Computed values

ordered Ba1.5Sr0.5Bi (space group Immm, No. 71) (-0.75% biaxial strain in the (010) plane) was studied in PET-OMat-S (machine-learned potential), where its energy difference ΔE with respect to the unstrained lattice equals 0.698 meV per atom and its average in-plane stress (tensile positive) equals -0.334 GPa.

Within PBEsol, CdHgZnSe3 (space group Imm2) (-0.75% uniaxial strain along [100]) is found to have a lattice constant a of 4.157 Å, a length of lattice vector b of 4.193 Å, a c-axis length of 18.08 Å, a mass density of 6.484 g cm⁻³, a mean nearest-neighbour (NN) spacing of 2.545 Å and a shortest Cd–neighbor distance in the first coordination shell of 2.615 Å.

Within PBEsol, a sheet of BSb (-1% biaxial strain in its plane) (remark: without LO-TO splitting) is found to have a highest Γ-point phonon frequency of 747 cm^-1.

Within WC, RuCuAg (space group I4mm, No. 107) is found to have an electronic density of states near the Fermi level (within about 0.2 eV) of 0.887 states/eV per atom and a mean Fermi speed of 3.954 10⁵ m/s.

Within PET-OMat-S (machine-learned potential), In3AlSb4 (space group R3m) is found to have an average volume per atom of 35 Å³ per atom.

graphite (carbon) (space group P63/mmc, No. 194) (+0.5% biaxial strain in the (0001) plane) was studied in GFN1-xTB (tight binding), where its average volume per atom equals 9 Å³ per atom. In experiments on unstrained C (P63/mmc), the volume is 8.82 Å³/atom (diffraction).

Within PBEsol, ordered LiTa0.5Nb0.5O3 (space group C2, No. 5) (+3% uniaxial strain along [001]) is found to have a lattice constant a of 5.052 Å, a length of lattice vector b of 9.583 Å, a c-axis length of 5.193 Å, a mass density of 5.190 g cm⁻³, a mean nearest-neighbour (NN) spacing of 1.976 Å and a shortest O–neighbor distance in the first coordination shell of 1.954 Å.

Within PBEsol, CrFeO3 (space group R3c, No. 161) is found to have a magnetization M of 0.0 μB per atom.

rutile-type ZrO2 (space group P42/mnm) was studied in PET-MAD-S 1.6 (machine-learned potential), where its polycrystalline shear modulus in the Voigt-Reuss-Hill approximation equals 86.53 GPa, its E_VRH equals 227.7 GPa, its c11 equals 239.8 GPa, its c12 equals 191.3 GPa, its c13 equals 145.7 GPa and its c33 equals 445.4 GPa. In the lab, ZrO2 (baddeleyite, P21/c) shows a shear modulus of 97 GPa. In the lab, ZrO2 (phase not stated) shows a Young's modulus of 210 GPa (ceramic).

perovskite-type ErRh3C was studied in revPBE+U, where its electronic density of states near the Fermi level (within about 0.2 eV) equals 0.168 states/eV per atom, its spin polarization ratio near the Fermi energy equals 0.58 % and its maximum site-projected spin moment equals 2.973 Bohr magnetons.

FeB (iron monoboride) (space group Pnma, No. 62) (-0.5% uniaxial strain along [001]) was studied in PBEsol, where its lattice constant a equals 5.324 Å, its length of lattice vector b equals 2.945 Å, its c-axis length equals 3.938 Å, its mass density equals 7.171 g cm⁻³, its mean nearest-neighbour (NN) spacing equals 1.952 Å and its shortest Fe–neighbor distance in the first coordination shell equals 2.111 Å. Experiment gives FeB (Pnma) a = 5.501, b = 2.948, c = 4.06 Å (powder X-ray diffraction, on the paper's own axes). Experiment gives unstrained FeB (orthorhombic, Pnma) a density of 6.7 g/cm³.

Within HSE06@PBE, GaAl2BP4 (space group Cm) is found to have a computed VBM–CBM gap of 1.4 eV.